Li6PS5Cl (F-43m)
functional: DFT-r2SCAN
enthalpy of formation: -1.3 eV per atom

wurtzite InAs (P63mc), +2% uniaxial strain along [0001]
functional: DFT-PBEsol
V/N: 28 Å3/atom
experiment: unstrained InAs (F-43m): volume 27.79 Å³/atom (diffraction)

rhombohedral Ga7P2As2Sb3 (R3m, no. 160)
functional: DFT-r2SCAN
enthalpy of formation: -0.3 eV per atom

orthorhombic ZnCdO2 (Pmmm, no. 47), at p = 8 GPa
functional: r²SCAN+D3(BJ)
V/N: 11 Å3/atom

TaVO5 (Pmc21)
functional: PET-OMat-S (machine-learned potential)
remark: doubtful: it relaxed to a cell whose proportions differ from the given one's by over 8%
V/N: 16 Å3/atom
experiment: TaVO5 (Pnma): volume 16.19 Å³/atom (diffraction)

monoclinic Hf2MgN (C2/m, no. 12)
functional: RPA@r²SCAN
enthalpy of formation: -0.8 eV per atom

MoWCoNi2Si4 (C2), C2 order with 0% unlike pairs
functional: SevenNet-l3i5 (machine-learned potential)
V/N: 14 Å3/atom

monoclinic SnCdAg2Se3Te (Cm, no. 8)
functional: DFT-r2SCAN
remark: doubtful: so small a gap may close between the k-points
computed bandgap energy: 0.1 eV

trigonal TiZr2SrBa2O9 (P-3m1, no. 164), same cell size and shape as Ba2SrZr2PbO9
functional: evGW@r²SCAN
computed bandgap energy: 4.8 eV

monoclinic AlCsS2 (C2/c, no. 15), [010] axis strained uniaxially by -0.75%
functional: GW (G₀W₀@HSE06)
computed Eg^dir: 5.686 eV

hexagonal MoTiN2 (P6_3/mmc, no. 194)
functional: PET-OMat-S (machine-learned potential)
enthalpy of formation: -1.1 eV per atom

hexagonal YS (P6_3/mmc, no. 194), starting from the wurtzite structure
functional: DFT-r2SCAN
enthalpy of formation: -2.0 eV per atom

rhombohedral Al4CuRu2 (R-3m, no. 166)
functional: DFT-PBEsol
V/N: 14 Å3/atom

tetragonal AlPd4Mg3 (I4/mmm, no. 139)
functional: r²SCAN+SOC
near-Fermi-level density of states (DOS, window half-width ≈ 0.2 eV): 0.373 states/eV per atom

hexagonal PtBaS3 (P6_3/mmc, no. 194)
functional: PET-OMat-S (machine-learned potential)
lowest ω_opt(Γ) (< 0 if imaginary): -30.46 1/cm

PbSnS2 (Amm2), -1% biaxial strain in the (001) plane
functional: optB88-vdW
computed bandgap energy: 0.4 eV
experiment: unstrained PbSnS2 (Pnma): optical gap 1.05 eV

tetragonal Bi2NiRuTi2 (I-42d, no. 122)
functional: BLYP
remark: doubtful: it includes the strain energy of another functional's geometry
enthalpy of formation: -0.1 eV per atom

tetragonal FeV2 (I4/mmm, no. 139)
functional: rMS-RPBEl
remark: doubtful
net magnetization: 0.1 μB/atom

Ti5Mg2 (C2/m), +0.75% uniaxial strain along [010]
functional: DFT-PBEsol
V/N: 18 Å3/atom

monoclinic Sc3Ca2Se6 (C2/m, no. 12)
functional: DFT (LDA)
remark: doubtful: it includes the strain energy of another functional's geometry
enthalpy of formation: -1.9 eV per atom

tetragonal ZnPbS2 (I-42d, no. 122)
functional: optPBE-vdW
me*: 0.48 m_0

Rh2VAl (Fm-3m)
functional: DFT-PBEsol
enthalpy of formation: -0.6 eV per atom

tetragonal IrCoFe6Ti8 (I4/mmm, no. 139)
functional: DFT-PBEsol
near-Fermi-level density of states (DOS, window half-width ≈ 0.4 eV): 0.687 states/eV per atom
spin polarization ratio near the Fermi energy: 18.39 %
arithmetic mean of the Voigt and Reuss shear moduli: 89.53 GPa
Hill-averaged Young's modulus: 235.1 GPa
stiffness matrix element C11: 320.6 GPa
stiffness matrix element C12: 162.0 GPa

rhombohedral Ag3Rb2CsAs2 (R-3m, no. 166), (0001)-plane biaxial strain: -3%
functional: DFT-HSE06
out-of-plane strain normal to (0001): 2.538 %